DFT results

- Mo2TiHfCN3 (#156), superlattice with 2/2 periodicity: MACE-MPA-0 (machine-learned potential) atomic volume 11 Å^3/atom
- CoNiSi2Ge2 (R3m), 2 + 2 superlattice: DFT-r2SCAN atomic volume 14 Å^3/atom
- NiCoCrTiSb2 (#160), superlattice with 1/1 periodicity: DFT-PBE atomic volume 17 Å^3/atom
- PdCo (#187), superlattice with 3/3 periodicity: DFT-PBEsol atomic volume 13 Å^3/atom
- LuAuGe (P63mc): PET-OMAD-S (machine-learned potential) atomic volume 19 Å^3/atom; vs observed: volume = 19.68 Å³/atom (diffraction)